Simulation summary

compound & symmetry & case & experiment & functional & remark & result \\
\hline
PbTiO3 & I4/mcm & - & PbTiO3 (P4mm): volume 12.62 Å³/atom (298 K, diffraction) & GGA-PBE & - & volume 12.5 Å³ per atom \\
HfO$_3$Sr & No. 63 & under uniaxial strain of -1% in the [100] direction & - & GGA-PBE & - & mean electron mass 0.59 electron masses \\
CsAuSe & Cmcm & +2.25% biaxial strain in the (001) plane & - & GGA-PBE & without LO-TO splitting & top optical phonon 224 cm⁻¹ \\
Ag2CuSn & P3m1 & - & - & GGA-PBEsol & - & density of states within about 0.2 eV of the Fermi level 0.345 states/eV per atom \\
ordered Mg$_{0.5}$Hg$_{0.5}$Se$_{0.5}$Te$_{0.5}$ & No. 25 & - & - & DFT-LDA & - & volume 29.5 Å³ per atom \\
As$_2$Se$_2$SnTe$_2$ & No. 160 & - & - & DFT-LDA & - & volume 25.2 Å³ per atom \\
MoReSe$_4$ & - & freestanding sheet & - & GGA-PBEsol & - & mean distance to the nearest neighbour 2.500 Å; height between the outermost atoms 3.583 Å; lattice constant a 3.188 Å; lattice constant b 5.671 Å; mean distance from the Se site to its 3 nearest neighbours 2.522 Å \\
AlLa$_2$O$_6$Y & No. 225 & - & - & GGA-PBEsol & - & energy of formation -3.31 eV per atom \\